optB86b-vdW gives orthorhombic LaAu (space group Pnma) a formation energy of -0.83 eV per atom.

PBE+D3 predicts that orthorhombic Ba8Sn4S15 (space group Pca2_1) has a volume of 28.4 Å³ per atom.

BEEF-vdW gives trigonal CaMg2Bi2 (space group P-3m1) a formation energy of -0.52 eV per atom.

DFT-HSE06 predicts that scheelite-type PbWO4 (space group I41/a) has a formation energy of -1.89 eV per atom. Experimentally, it has a formation enthalpy of -1121 kJ/mol, or -1.936 eV/atom (tetragonal).

DFT-PBE predicts that NbPt3 (space group P21/m) has a lattice constant a of 4.927 Å, a lattice constant b of 5.605 Å, a lattice constant c of 9.393 Å and a cell angle β of 100.66 degrees. Measurements on it find b = 5.537 Å (on the paper's own axes).

RPBE predicts that α-ZrW2O8 has a formation energy of -2.42 eV per atom.

r²SCANh gives Bi12GeO20 (space group I23) a static dielectric constant of 38.6. Measurements on Bi12GeO20 (I23) find a static permittivity of 38 (constant strain).

rev-vdW-DF2 predicts that rock-salt PrAs has a volume of 27.7 Å³ per atom. In the lab, PrAs (Fm-3m) shows a volume of 26.96 Å³/atom (diffraction).

DFT-PBEsol predicts that rock-salt EuTe has a magnetic moment of 3.49 μB per atom.

revPBE+D3 predicts that matlockite-type BiOI (remark: the highest of several in any direction) has a LO phonon at Γ of 479 cm⁻¹.

revPBE+D3 predicts that hexagonal UB2 (space group P6/mmm) has a magnetic moment of 0.00 μB per atom.

DD-RSH-CAM with spin-orbit coupling gives tetragonal ZnIn2Te4 (space group I-4) (geometry optimized at the r²SCAN+rVV10 level) a calculated least direct gap of 1.67 eV. In the lab, it shows a smallest direct gap of 1.87 eV (reflectivity).

RPBE gives tetragonal GdRh2Si2 (space group I4/mmm) a longitudinal speed of sound of 5.58 km/s, a transverse speed of sound of 3.23 km/s and a Debye temperature of 414 K.

r²SCAN+D4 predicts that MgFe2O4 (space group Imma) (remark: the highest polar mode's) has a TO phonon at Γ of 675 cm⁻¹.

optB88-vdW gives orthorhombic CaNb2O6 (space group Pbcn) a volume of 12.7 Å³ per atom. As measured, it has a volume of 12.41 Å³/atom (diffraction).

vdW-DF3-opt2 predicts that tetragonal Th3Si2 (space group P4/mbm) has a lattice constant a of 7.816 Å and a lattice constant c of 4.133 Å. Measurements on it find a = 7.835, c = 4.154 Å (tetragonal).

HSE06+D3 predicts that tetragonal LiYF4 has a formation energy of -3.98 eV per atom.

MS2 predicts that Nb (space group Im-3m) has a longitudinal speed of sound of 4.96 km/s, a transverse speed of sound of 1.70 km/s and a Debye temperature of 210 K. In the lab, Nb (Im-3m) shows a longitudinal speed of sound of 4.92 km/s (polycrystal, 293 K), a transverse speed of sound of 2.1 km/s (polycrystal, 293 K) and a Debye temperature of 277 K (from elastic constants, T to 0 K).

revTPSS predicts that BiCuOSe (space group P4/nmm) has an isotropic shear modulus of 36.3 GPa, an isotropic Young's modulus of 95.8 GPa, an isotropic Poisson's ratio of 0.318, an elastic constant C11 of 154 GPa, an elastic constant C12 of 72.6 GPa and an elastic constant C13 of 66.7 GPa. Experiment gives BiCuOSe (P4/nmm) a Young's modulus of 76.5 GPa (tetragonal, ZrSiCuAs type) and a Poisson's ratio of 0.25.

BEEF-vdW predicts that mixed-valence perovskite CsAuCl3 has a volume of 34.2 Å³ per atom. Experiment gives CsAuCl3 (I4/mmm) a volume of 30.49 Å³/atom (diffraction).

DFT-HSE06 predicts that spinel CdCr2S4 (structure relaxed at the r²SCAN level) has a calculated band gap of 1.98 eV. As measured, it has an optical gap of 1.6 eV (spinel, 298 K).

DFT (LDA) predicts that orthorhombic perovskite NdScO3 has an elastic constant C33 of 303 GPa, an elastic constant C44 of 90.4 GPa and an elastic constant C66 of 108 GPa.

BEEF-vdW gives spinel FeCr2S4 (space group Fd-3m) a longitudinal speed of sound of 5.86 km/s, a transverse speed of sound of 3.21 km/s and a Debye temperature of 407 K. When FeCr2S4 (Fd-3m) is measured, the Debye temperature is 250 K (cubic spinel, Moessbauer Debye temperature, Moessbauer spectroscopy).

vdW-DF3-opt2 predicts that monoclinic RbAuCl4 (space group C2/c) has a formation energy of -1.11 eV per atom. As measured, it has a formation enthalpy of -614 kJ/mol (isoperibol solution calorimetry).